Calculated properties

D022 Al3Mo; r2SCAN; volume: 14.9 Å³/atom; vs lab value: Al3Mo (Cm): volume 15.11 Å³/atom (diffraction)
6H-ZnSe, P63mc starting geometry; PBE; volume: 23.5 Å³/atom; vs lab value: ZnSe (F-43m): volume 22.55 Å³/atom (diffraction)